DFT results

When HfMn2Zn3 (P4/mmm) is calculated with DFT (r2SCAN), the net magnetization is 0.0 μB per atom.
When KLaIn2Cl6 (R3) is calculated with DFT (PBEsol), the harmonic mean of the directional hole effective masses is 2.334 mₑ, the Voigt–Reuss–Hill shear modulus is 3.37 GPa, the Hill Young's modulus EH is 9.33 GPa, the elastic modulus C11 is 24.61 GPa and the elastic modulus C12 is 19.26 GPa.
When PbMnWO6 (P312) is calculated with DFT (PBEsol), the bulk modulus B0 is 107 GPa.
When Co2Sn3 (P-4c2) is calculated with MACE-MPA-0 (machine-learned potential), the mean atomic volume is 18 Å³/atom.
When ordered CdSe0.2Te0.8 (I-4) (shear strain of +2.25% between the [110] and [001] directions) is calculated with DFT (PBEsol), the electron effective mass is 0.05 mₑ.
When C4H5N3O2 (P1) (at 8 GPa) is calculated with sX-LDA, the calculated minimum direct band gap is 2.435 eV.
When K4TiVF10 (C2/m) is calculated with DFT (PBEsol), the net magnetization is 0.2 μB per atom.
We ran HISS on TiFe4Ir (F-43m) (↑↑↓↓ spin order) and found that its maximum site-projected spin moment is 2.963 μB.
We ran SG4 on K2AuCuSe2 (C2/m) and found that its harmonic mean of the directional hole effective masses is 0.362 mₑ, its Voigt–Reuss–Hill shear modulus is 6.73 GPa, its Hill Young's modulus EH is 17.72 GPa, its Poisson's ratio from the Hill-averaged bulk and shear moduli is 0.317 and its polycrystalline P-wave velocity is 2.389 km/s.
When Hf4Co3Au (Pm) is calculated with DFT (r2SCAN), the mass per unit volume is 13.52 g/cc, the average nearest-neighbor distance is 2.623 Å, the unit-cell parameter a is 5.225 Å, the lattice parameter b is 4.099 Å, the c lattice constant is 6.584 Å and the conventional-cell β is 108.7 °.
We ran DFT (PBEsol) on C4H12Cl2CoN20 (P4nc) (remark: doubtful) and found that its harmonic mean of the directional hole effective masses is 1.423 mₑ.
We ran DFT (r2SCAN) on SrCoGaO6 (P-31c) and found that its mass per unit volume is 4.435 g/cc, its average nearest-neighbor distance is 1.910 Å, its unit-cell parameter a is 5.018 Å and its c lattice constant is 10.72 Å.
We ran DFT (r2SCAN) on CeNiAlSn3 (Cmcm) and found that its DOS near EF (about ±0.4 eV) is 1.089 states/eV per atom.
When KSmSe2 (R-3m) (+2% strain applied along the [11-20] axis) is calculated with DFT (PBEsol), the DOS near EF (about ±0.2 eV) is 2.258 states/eV per atom, the avg. Fermi velocity vF is 0.503 10⁵ m/s, the spin polarization P close to the Fermi level is 99.97 %, the maximum site-projected spin moment is 5.207 μB, the energy relative to the unstrained structure is 1.251 meV/atom and the longitudinal stress in uniaxial tension (+) or compression (−) is 0.814 GPa.
We ran optB88-vdW+SOC on NpPt (Cmcm) and found that its net magnetization is 1.7 μB per atom.
When TiSn4C5 (P3m1) is calculated with DFT (PBEsol), the formation energy is 0.6 eV per atom.
We ran BEEF-vdW on ordered GaTe0.5Se0.5 (P-3m1) (remark: without LO-TO splitting) and found that its ω_max(Γ) is 274 cm-1.
We ran DFT (r2SCAN) on HfTa3V4 (P4/mmm) (at the lattice parameters of HfTa3Mo4) and found that its calculated band gap is 0.0 eV.
We ran PET-OMat-S (machine-learned potential) on Nb4Co3Ni3Ti2 (Pm) and found that its bulk modulus B0 is 177 GPa.
We ran DFT (r2SCAN) on Ba2CdO3 (I4/mmm) (at the lattice parameters of Sr2CdO3) and found that its bulk modulus B0 is 148 GPa.
When Rh4BiP3S4 (P1) (42% unlike-species pairs, P1 ordering) is calculated with PET-OMAD-S+D3(BJ) (machine-learned potential), the isotropic aggregate VS is 3.455 km/s and the Debye temperature ΘD from the average sound velocity is 459.6 K.
When Bi3As5Te6 (Pm) (biaxially strained by +2% in the (001) plane, cell otherwise fixed) is calculated with DFT (PBEsol), the energy relative to the unstrained structure is 7.942 meV/atom and the mean biaxial stress (tension positive) is 2.164 GPa.
When ScCuAl4Ge2 (R-3m) is calculated with DFT (r2SCAN), the unit-cell parameter a is 4.078 Å, the c lattice constant is 29.71 Å, the mass per unit volume is 4.212 g/cc, the average nearest-neighbor distance is 2.517 Å, the shortest Al nearest-neighbour distance is 2.434 Å and the d_max from Al to its first coordination shell is 2.909 Å.
We ran DFT (LDA) on NiSi (C2/m) and found that its DOS near EF (about ±0.2 eV) is 0.312 states/eV per atom.
When SnSe2 (Pa-3) is calculated with DFT (LDA), the mean atomic volume is 28 Å³/atom. In experiments on SnSe2 (P-3m1), the volume is 25.64 Å³/atom (diffraction).
When wurtzite HgTe is calculated with DFT (r2SCAN) (remark: without LO-TO splitting), the ω_max(Γ) is 134 cm-1. Experiment gives HgTe (zinc blende, F-43m) a highest zone-centre phonon of 116 cm⁻¹ (film, 1.5 K, resonant Raman scattering).
We ran DFT (r2SCAN) on ZnSiO3 (Cmcm) and found that its mass per unit volume is 5.607 g/cc, its average nearest-neighbor distance is 1.852 Å, its unit-cell parameter a is 2.681 Å, its lattice parameter b is 9.265 Å, its c lattice constant is 6.745 Å and its avg. NN distance at the Zn site (8 neighbors) is 2.231 Å. When ZnSiO3 (amorphous) is measured, the density is 3.86 g/cm³ (glass).
When As2S3 (R-3c) is calculated with DFT (r2SCAN) (remark: doubtful: it relaxed to a cell whose proportions differ from the given one's by over 8%), the mean atomic volume is 27 Å³/atom. As measured, As2S3 (P21/c) has a volume of 23.38 Å³/atom (diffraction).
When SnTe2 (Pa-3) (Pbca prior to optimization) is calculated with TPSS, the energy difference ΔE vs. the pyrite-type (Pa-3) polymorph is 0.000 meV/atom.
We ran TM on Zr2WSi2 (P4/mbm) ((001)-plane biaxial strain: +1.6%) and found that its calculated band gap is 0.0 eV.
We ran DFT (PBEsol) on Ga8N3As4Sb (P3m1) and found that its DOS near EF (about ±0.4 eV) is 0.139 states/eV per atom.
We ran DFT (r2SCAN) on RuPd3Ge4 (Pm) ((001)-plane biaxial strain: +2%) and found that its DOS near EF (about ±0.2 eV) is 0.378 states/eV per atom, its energy relative to the unstrained structure is 7.902 meV/atom and its mean biaxial stress (tension positive) is 3.970 GPa.